Computed values

According to AM05, Ga₅P₃As₂ in R3m has a computed Eg (direct) of 1.094 eV. Experimentally, GaP0.6As0.4 (alloy, F-43m) has a smallest direct gap of 2.16 eV (polycrystal, 1e+17 carriers per cm³, 300 K, electroreflectance). According to DFT (PBE), La2ScAl3O9 in Cmmm has a volume per atom of 11 Å³ per atom. According to DFT (PBE), strontium cerium oxide in P3m1 (-3% equibiaxial strain in (0001), other strain components zero) (remark: without LO-TO splitting) has a highest Γ-point phonon frequency of 512 cm⁻¹. At the GW (G₀W₀@PBE) level, AlTaO4 in I-4m2 shows a computed Eg (direct) of 4.157 eV. At the DFT (PBE) level, CsRbGeI₆ in F4̄3m shows a bulk modulus B of 9 GPa. At the PET-MAD-S 1.6 (machine-learned potential) level, PdAuSn₈ in C222 shows a lowest optical phonon frequency at Γ (imaginary shown as negative) of 42.58 cm⁻¹. According to DFT (PBEsol), In₂Al₂P₃As in Pm has an electron effective mass of 0.32 m_0. According to DFT (LDA), Tl-2201 (TBCCO-2201) in I4/mmm (biaxial ε∥ = +3%, (100) plane) has an average DOS within approximately ±0.4 eV of the Fermi level of 0.161 states/eV per atom, a strain energy of 14.09 meV per atom and a mean in-plane stress (negative in compression) of 4.806 GPa. At the SevenNet-0 (machine-learned potential) level, Ga2AlN2Sb in P3m1 shows a lowest optical phonon frequency at Γ (imaginary shown as negative) of 23.06 cm⁻¹. At the DFT (r2SCAN) level, a 2D form of Mo₂ReS₃Se₃ (biaxial strain ε∥ = -0.75%) shows a strain energy of 1.870 meV per atom and an avg. in-plane σ2D (tension > 0) of -1.077 N/m. According to DFT (PBEsol), YPt₄B in P6/mmm (at the lattice parameters of YNi₄B) has an average DOS within approximately ±0.4 eV of the Fermi level of 0.285 states/eV per atom. According to DFT (PBE), CaCO3 in Ama2 (at 5 GPa) has a static dielectric constant κ of 8. As measured, CaCO3 (calcite, R-3c) at ambient pressure has a static permittivity of 8.2. According to BLYP, HfZrAlN₃ in P3m1 (remark: doubtful: it includes the strain energy of another functional's geometry) has a heat of formation of -1.6 eV/atom. According to MACE-MPA-0 (machine-learned potential), Cu₂SnGeO₆ in R3 has a lowest optical phonon frequency at Γ (imaginary shown as negative) of 109.9 cm⁻¹. At the DFT (PBE) level, CaCdZnS3 in P3m1 (-2% biaxial strain in the (0001) plane) shows a static dielectric constant κ of 9. According to DFT (PBEsol), SiGe in P63mc (remark: doubtful: the gap is so narrow that the bands may be inverted) has an electron effective mass of 0.05 m_0. According to DFT (PBEsol), Bi4Si3O12 in I-43d (+1.6% uniaxial strain along [001], other dimensions held) has a strain energy of 1.275 meV per atom and a tension-positive uniaxial stress of 2.164 GPa. According to DFT (PBEsol), zinc-blende MgSe in F-43m has an isotropic shear modulus μ (Hill approximation) of 14.96 GPa, a VRH Young's modulus of 40.66 GPa, a relative energy vs. the wurtzite polymorph of 5.80 meV per atom and a ν_VRH of 0.359. According to AM05, Y₃Sc₂InN₆ in Cm has an electron effective mass of 0.24 m_0. At the DFT (PBEsol) level, Fe₂Pt₃Pd₃ in P4mm shows a unit-cell edge length a of 3.840 Å, a lattice parameter c of 7.679 Å, a ρ of 14.90 g/cm3, a mean nearest-neighbour distance of 2.708 Å, a minimum first-shell distance around Pd of 2.704 Å and a d_max from Pd to its first coordination shell of 2.720 Å. According to DFT (PBEsol), cobaltous oxide in R3m (biaxial ε∥ = -3%, (0001) plane) (remark: doubtful: the cell may not be fully relaxed) has a minimum first-shell distance around Co of 1.856 Å and a d_max from Co to its first coordination shell of 1.898 Å. At the DFT (PBEsol) level, a sheet of W2Se3S (remark: doubtful) shows an electron effective mass of 0.44 m_0. According to DFT (LDA), GaAl in R3̄m (biaxial ε∥ = +1.5%, (101̄0) plane) has an average DOS within approximately ±0.2 eV of the Fermi level of 0.396 states/eV per atom and a mean in-plane stress (negative in compression) of 1.072 GPa. According to WC, Cd in Fm-3m has an average DOS within approximately ±0.2 eV of the Fermi level of 0.374 states/eV per atom. According to DFT (PBE), cubic SrRuO3 in Pm-3m (at 3 GPa) (remark: not the ground state) has a unit-cell edge length a of 3.947 Å, a ρ of 6.390 g/cm3, a mean nearest-neighbour distance of 2.137 Å, a minimum first-shell distance around Sr of 2.791 Å, a d_max from Sr to its first coordination shell of 2.791 Å and a ΔV/V0 of -1.848 %. When SrRuO3 (orthorhombic, Pnma) at ambient pressure is measured, the density is 6.484 g/cm³. According to DFT (r2SCAN), Ga₃Al₂Sb₅ in C2 has a hole effective mass (harmonic mean over directions) of 0.122 m_0. According to LAK, GaInN2 in P4/mmm has a computed bandgap energy of 0.0 eV. As measured, In0.5Ga0.5N (alloy, wurtzite, P63mc) has a band gap of 1.75 eV (film, 295 K, optical absorption). According to DFT (PBEsol), B2 ScRu has a unit-cell edge length a of 3.169 Å, a ρ of 7.617 g/cm3 and a mean nearest-neighbour distance of 2.745 Å. In experiments on it, a = 3.203 Å (CsCl type) and the density is 7.4 g/cm³ (B2). At the DFT (PBEsol) level, SbNbO₄ in P1̄ (remark: doubtful: it relaxed to a cell whose proportions differ from the given one's by over 8%) shows a static dielectric constant κ of 37. According to DFT (PBEsol), B₆P₅As in Cm has a volume per atom of 12 Å³ per atom. According to GW (G₀W₀@PBE), SrMg₂N₂ in P3̄m1 (biaxial ε∥ = -2.4%, (0001) plane) has a computed bandgap energy of 2.7 eV. At the DFT (PBEsol) level, TaSbS₅ in I4mm shows a ρ of 3.333 g/cm3, a mean nearest-neighbour distance of 2.352 Å, a unit-cell edge length a of 6.059 Å, a lattice parameter c of 12.57 Å and an avg. NN distance at the S site (2 neighbors) of 2.571 Å.